DFT results

formula	symmetry	system	experiment	method	remark	result
MnZnS2	P3m1	no spin	-	DFT-LDA	doubtful: it includes the strain energy of another functional's geometry	energy relative to the FM-initialized state 120.7 meV per Mn atom
FePd$_2$Ni$_6$	C2/m	-	-	BEEF-vdW	-	DOS within ~0.2 eV of E$_F$ 1.088 states/eV per atom; spin polarisation near the Fermi level -72.20 %; largest local magnetic moment (spin contribution) 2.930 Bohr magnetons
MnCr$_5$	Cmmm	-	-	r2SCAN meta-GGA	-	density 7.860 g/cm3; mean nearest-neighbour (NN) spacing 2.428 Å; a-axis length 3.969 Å; b-axis lattice constant 11.93 Å; c lattice constant 2.809 Å; average distance from the Mn site to its 8 nearest neighbors 2.435 Å
Ga$_2$Al$_4$As$_5$P	P3m1	-	-	DFT (PBEsol)	-	V/N 22.4 Å3/atom
Pd5AuCd2	I4/mmm	-	-	HSE06 hybrid DFT	doubtful: it includes the strain energy of another functional's geometry	ΔH$_f$ -0.38 eV per atom
La$_4$TiPS$_2$	P2/m	-	-	HSE06 hybrid DFT	-	V/N 27.8 Å3/atom
TaPtNi$_2$	P4/mmm	-	-	DFT (PBEsol)	-	ΔH$_f$ -0.39 eV per atom
SrCu$_2$O$_4$	I4$_1$/a	under +1.2% shear between [110] and [001]	-	r2SCAN meta-GGA	doubtful: two programs disagree under PBEsol	m$_e$* 5.91 m₀
Pb4SO3	P-43m	-	-	HSE06 hybrid DFT	-	calculated minimum direct energy gap 0.642 eV
ZrMoCN	R3m	-	-	DFT (PBEsol)	-	V/N 11.1 Å3/atom
YbCd2P2	P-3m1	-	-	MACE-MPA-0 (machine-learned potential)	-	K$_0$ 62 GPa
MgCd$_2$Zn$_3$S$_6$	P3m1	(11-20) plane strained biaxially by +2%	-	r2SCAN meta-GGA	-	m$_e$* 0.20 m₀
orthorhombic ZnSnN2	Pna21	-	-	rev-vdW-DF2	-	V/N 13.7 Å3/atom
thiourea (CH$_4$N$_2$S) phase VI	-	-	-	r²SCAN+D3(BJ)-ATM	-	hole effective mass m$_h$* harmonically averaged over directions 2.175 m₀
RuO4	C2/c	+0.75% uniaxial strain along [100]	-	MACE-MPA-0+D3(BJ) (machine-learned potential)	-	strain energy 0.100 meV/atom; σ$_{uniaxial}$ (tensile > 0) 0.276 GPa
Hf$_3$Ga$_2$	P4/mbm	(001) plane strained biaxially by +1%	-	HSE06 hybrid DFT	-	DOS within ~0.2 eV of E$_F$ 0.812 states/eV per atom; strain energy 1.071 meV/atom; ⟨σ$_∥$⟩ (tension positive) 0.126 GPa
TeSeO$_4$	P-1	-	TeSeO4 (P1): volume 15.14 Å³/atom (diffraction)	rev-vdW-DF2	-	V/N 15.5 Å3/atom
Ag$_3$CuAl$_4$	Pmmm	-	-	HSE06 hybrid DFT	-	calculated E$_{gap}$ 0.00 eV
MgZrPdAg	F-43m	-	-	r2SCAN meta-GGA	-	elastic stiffness constant C$_{44}$ 41.81 GPa; Poisson's ratio (Voigt–Reuss–Hill average) 0.370; polycrystalline longitudinal elastic wave velocity v$_l$ 4.593 km s⁻¹; isotropic aggregate V$_S$ 2.084 km s⁻¹; Debye temperature from elastic wave velocities 266.4 K
HfRh5	Cmmm	-	-	r2SCAN meta-GGA	-	a-axis length 3.868 Å; b-axis lattice constant 11.74 Å; c lattice constant 3.868 Å; density 13.10 g/cm3; mean nearest-neighbour (NN) spacing 2.703 Å; shortest center-to-vertex distance in the Hf coordination polyhedron 2.735 Å
Pb$_2$Zn$_2$SeTe$_3$	P-4m2	-	-	WC	doubtful: the gap is so narrow that the bands may be crossed or inverted	calculated minimum direct energy gap 0.900 eV
Hf2TaSe4Te2	C2/m	+0.75% shear strain between [010] and [001]	-	r²SCAN+D3(BJ)	-	DOS within ~0.2 eV of E$_F$ 0.339 states/eV per atom; strain energy 0.144 meV/atom; τ 0.237 GPa
Sn$_2$H$_2$Cl$_4$	P2$_1$/c	-	-	r2SCAN meta-GGA	-	m$_e$* 1.68 m₀
AlS	Pnnm	-	-	TASK	-	hole effective mass m$_h$* harmonically averaged over directions 1.110 m₀